PBE predicts that hcp Rh in P6$_3$/mmc has a frequency of the lowest Γ-point optical mode (negative values denote imaginary frequencies) of 148.2 cm^-1.

r2SCAN predicts that t-Te (1 GPa) (remark: doubtful: so small a gap may close between the k-points) has a calculated band-gap energy of 0.07 eV. Experimentally, Te (P3121) at ambient pressure has a band gap of 0.33 eV.

LDA predicts that tetragonal BaPbTi$_2$O$_6$ in P4/mmm (remark: doubtful) has an electron effective mass of 0.61 mₑ.

Stillinger-Weber (force field) gives monoclinic Hg$_6$S$_2$SeTe$_3$ in Cm (biaxially strained by -2% in the (001) plane) an E$_{strained}$ − E$_{unstrained}$ of 4.934 meV/atom and an avg. in-plane stress (+ = tension) of -1.338 GPa.